Computed values

According to r2SCAN, Cs4BeAs2 [R-3m] has a lattice constant a of 6.218 Å, a lattice constant c of 27.32 Å, a density of 3.760 g/cm³ and a mean distance to the nearest neighbour of 2.987 Å. According to r2SCAN+rVV10, TiSn2S3Se3 [P3m1] (under 1 GPa) has a lattice constant a of 3.652 Å, a lattice constant c of 17.70 Å, a density of 5.021 g/cm³ and a mean distance to the nearest neighbour of 2.566 Å. According to r2SCAN, TlLiCl2 [Cmcm] (+3% biaxial strain parallel to (010)) has a lattice constant a of 4.158 Å, a lattice constant b of 13.88 Å, a lattice constant c of 7.314 Å, a density of 4.440 g/cm³, a mean distance to the nearest neighbour of 2.599 Å and a shortest distance from Tl to its first shell of neighbours of 3.263 Å. According to r2SCAN, Cu2TaTiGe4 [P4mm] has a lattice constant a of 3.662 Å, a lattice constant c of 8.904 Å, a density of 8.988 g/cm³ and a mean distance to the nearest neighbour of 2.552 Å. According to r2SCAN, Cd4S2SeTe [R3m] (+0.75% uniaxial strain along [1-100]) has a lattice constant a of 4.338 Å, a lattice constant c of 42.33 Å, a density of 5.231 g/cm³, a mean distance to the nearest neighbour of 2.606 Å, a shortest distance from Cd to its first shell of neighbours of 2.535 Å and a longest distance from Cd to its first shell of neighbours of 2.825 Å. At the r2SCAN+rVV10 level, Ge3S5Se [Cm] shows a lattice constant a of 13.33 Å, a lattice constant b of 3.444 Å, a lattice constant c of 8.428 Å, a density of 4.136 g/cm³, a mean distance to the nearest neighbour of 2.413 Å and a β of the conventional cell of 108.5 °. According to r2SCAN, Bi2ScNaO6 [R3] (-3% biaxial strain parallel to (0001)) has a lattice constant a of 5.436 Å, a lattice constant c of 16.01 Å, a density of 7.078 g/cm³, a mean distance to the nearest neighbour of 2.106 Å, a shortest distance from Bi to its first shell of neighbours of 2.062 Å and a longest distance from Bi to its first shell of neighbours of 2.458 Å. At the r2SCAN level, In2Pd [P4/mmm] shows a lattice constant a of 3.201 Å, a lattice constant c of 6.230 Å, a density of 8.740 g/cm³ and a mean distance to the nearest neighbour of 2.820 Å. Experimentally, Ca5B3O9F (Cm) has a = 8.129, b = 16.051, c = 3.539 Å (diffraction structure determination, on the paper's own axes). According to r2SCAN, Ca5B3O9F [Cm] (under 4 GPa) has a lattice constant a of 8.037 Å, a lattice constant b of 15.83 Å, a lattice constant c of 3.483 Å, a density of 3.020 g/cm³, a mean distance to the nearest neighbour of 1.674 Å and a shortest distance from F to its first shell of neighbours of 2.334 Å. In experiments on V3B4 (Immm), a = 2.986, b = 3.03, c = 13.18 Å (diffraction, on the paper's own axes). In experiments on unstrained V3B4 (orthorhombic, Immm), the density is 5.43 g/cm³ (theoretical (X-ray) density). According to r2SCAN, V3B4 [Immm] (-2% uniaxial strain along [100]) has a lattice constant a of 2.909 Å, a lattice constant b of 3.041 Å, a lattice constant c of 13.18 Å, a density of 5.585 g/cm³, a mean distance to the nearest neighbour of 1.943 Å and a shortest distance from V to its first shell of neighbours of 2.206 Å. At the r2SCAN level, Be2FrBO3F2 [R32] (-1% biaxial strain parallel to (0001)) shows a lattice constant a of 4.419 Å, a lattice constant c of 22.28 Å, a density of 4.466 g/cm³, a mean distance to the nearest neighbour of 1.626 Å, a shortest distance from Fr to its first shell of neighbours of 3.021 Å and a longest distance from Fr to its first shell of neighbours of 3.021 Å. According to r2SCAN, Li2LuBiTe4 [P2/m] has a lattice constant a of 7.520 Å, a lattice constant b of 4.338 Å, a lattice constant c of 7.559 Å, a density of 6.494 g/cm³, a mean distance to the nearest neighbour of 3.049 Å and a β of the conventional cell of 109.6 °. According to r2SCAN, ordered In0.6Ga0.4As0.2Sb0.8 [R3m] has a lattice constant a of 4.456 Å, a lattice constant c of 54.63 Å, a density of 5.546 g/cm³, a mean distance to the nearest neighbour of 2.668 Å, a shortest distance from In to its first shell of neighbours of 2.701 Å and a longest distance from In to its first shell of neighbours of 2.846 Å. At the r2SCAN level, TaLi3Se2Te2 [Cmm2] (uniaxial strain ∥ [010]: +1.5%) shows a lattice constant a of 8.721 Å, a lattice constant b of 9.600 Å, a lattice constant c of 6.443 Å, a density of 3.786 g/cm³, a mean distance to the nearest neighbour of 2.531 Å and a shortest distance from Li to its first shell of neighbours of 2.597 Å. At the r2SCAN+rVV10 level, Pt2Hf3SSe9 [P3m1] (uniaxial strain ∥ [1-100]: +0.5%) shows a lattice constant a of 3.731 Å, a lattice constant c of 29.52 Å, a density of 7.807 g/cm³, a mean distance to the nearest neighbour of 2.588 Å, a shortest distance from Hf to its first shell of neighbours of 2.550 Å and a longest distance from Hf to its first shell of neighbours of 2.680 Å. According to r2SCAN, LaCuO2 [P63/mmc] has a lattice constant a of 3.843 Å, a lattice constant c of 11.30 Å, a density of 5.385 g/cm³, a mean distance to the nearest neighbour of 1.963 Å, a shortest distance from O to its first shell of neighbours of 1.804 Å and a longest distance from O to its first shell of neighbours of 1.804 Å.